PBE run on rhombohedral ordered Mg0.5Cd0.5Se (space group R3m, rhombohedral) finished: volume = 28.3 Å³ per atom
PBEsol run on tetragonal titanium molybdenum nitride TiMoN (space group I41md, tetragonal) finished: volume = 11.8 Å³ per atom
RPBE run on Ni2AgSn2 (space group P3m1) finished: volume = 18.0 Å³ per atom
AM05 run on AgAlS2 (space group P3m1) finished: volume = 17.9 Å³ per atom; vs measured: volume = 18.14 Å³/atom (diffraction)
SevenNet-l3i5+D3(BJ) (machine-learned potential) run on cubic cesium thallium bismuth bromide Cs2TlBiBr6 (space group Fm-3m, cubic), under biaxial strain of -1.5% in the (001) plane finished: volume = 41.0 Å³ per atom
PBEsol run on rutile ZnF2 (space group P42/mnm, tetragonal), at 2.5 GPa finished: volume = 11.4 Å³ per atom; vs measured: ZnF2 (P42/mnm) at ambient pressure: volume = 11.56 Å³/atom (diffraction)
MACE-MPA-0 (machine-learned potential) run on trigonal ZnGeN2 (space group P3m1, trigonal) finished: volume = 12.1 Å³ per atom; vs measured: ZnGeN2 (Pna21): volume = 11.40 Å³/atom (diffraction)
PET-OMAD-S (machine-learned potential) run on orthorhombic Ca3SiO (space group Imma, orthorhombic), under biaxial strain of -1% in the (001) plane finished: volume = 19.9 Å³ per atom; vs measured: unstrained Ca3SiO (Pnma): volume = 20.98 Å³/atom (diffraction)
revTPSS run on HfGeSi2O8 (space group Pmmm) finished: volume = 9.6 Å³ per atom
SevenNet-l3i5+D3(BJ) (machine-learned potential) run on trigonal ordered MoS0.5Se1.5 (space group P-3m1, trigonal), under biaxial strain of +1.5% in the (0001) plane finished: volume = 19.9 Å³ per atom
PBE run on hexagonal tin oxide SnO2 (space group P6222, hexagonal), at 4 GPa finished: volume = 21.2 Å³ per atom; vs measured: SnO2 (P42/mnm) at ambient pressure: volume = 11.91 Å³/atom (diffraction)
WC run on monoclinic Cs-Pd-Ni-Bi compound Cs4PdNiBi4 (space group C2/m, monoclinic) finished: volume = 38.2 Å³ per atom
LDA run on 2H delafossite CuGaO2 finished: volume = 10.7 Å³ per atom; vs measured: CuGaO2 (R-3m): volume = 11.32 Å³/atom (diffraction)
rSCAN run on Hg3SSeTe (space group P3m1) finished: volume = 30.4 Å³ per atom
GFN1-xTB (tight binding) run on orthorhombic In3PAs2 (space group Imm2, orthorhombic) finished: volume = 27.5 Å³ per atom
PBE run on MgO (space group Fm-3m), +3% biaxial strain in the (001) plane finished: volume = 10.0 Å³ per atom; vs measured: unstrained MgO (Fm-3m): volume = 9.35 Å³/atom (300 K, diffraction)
rev-vdW-DF2 run on orthorhombic ordered Sn0.5Ge0.5Se (space group Pmn21, orthorhombic), under biaxial strain of +1.6% in the (010) plane finished: volume = 25.9 Å³ per atom
PBEsol run on tetragonal potassium yttrium hafnium oxide KYHf2O6 (space group P4/mmm, tetragonal) finished: volume = 13.3 Å³ per atom
PET-MAD-S 1.6 (machine-learned potential) run on cubic sodium fluoride NaF (space group F-43m, cubic) finished: volume = 16.3 Å³ per atom; vs measured: NaF (Fm-3m): volume = 12.49 Å³/atom (341 K, diffraction)
PBE run on Mg3Zn5O8 (space group Amm2) finished: volume = 12.9 Å³ per atom
rev-vdW-DF2 run on trigonal Sn2PtS4Se2 (space group P-3m1, trigonal) finished: volume = 22.3 Å³ per atom
PET-OMAD-S (machine-learned potential) run on trigonal Ni-Al compound Ni2Al (space group P-3m1, trigonal) finished: volume = 11.2 Å³ per atom
rev-vdW-DF2 run on orthorhombic FeNiSSe (space group Pmm2, orthorhombic) finished: volume = 17.2 Å³ per atom
PBE+D3(BJ) run on orthorhombic ordered Mo0.75W0.25S2 (space group Imm2, orthorhombic) finished: volume = 17.3 Å³ per atom